Computed values

Li3MgHf8Zr4N16 in I4/mmm
functional: DFT-PBEsol
atomic volume: 11 Å3/atom

Cs4Hg3ZnIn2Al2Te12 (110) surface in C2
functional: DFT-r2SCAN
surface formation energy: 0.2 J m⁻²

BiNbO4 in Pnna
functional: r2SCANh
net magnetic moment μ: 0.0 μB per atom

Cs2SnGeTe4 in C2
functional: r2SCAN+rVV10
ΔEf: -0.6 eV/atom

KTl6In7S14 in R-3
functional: DFT-r2SCAN
shear modulus μ: 26 GPa
Young's modulus of elasticity: 67 GPa

CuMgPt2O6 in Cmmm, temperature: 300
functional: r2SCAN+U
four-phonon scattering fraction for heat-carrying modes at 300 K from the Boltzmann transport equation with r2SCAN+U: 9.6 %
r2SCAN+U BTE phonon MFP at 50% thermal conductivity accumulation at 300 K: 98.3 nm

ScTe in P6_3/mmc
functional: r2SCAN+rVV10
atomic volume: 25 Å3/atom
expt.: volume = 24.71 Å³/atom (293 K, diffraction)

Fe3Co in P4/mmm
functional: DFT-r2SCAN
atomic volume: 11 Å3/atom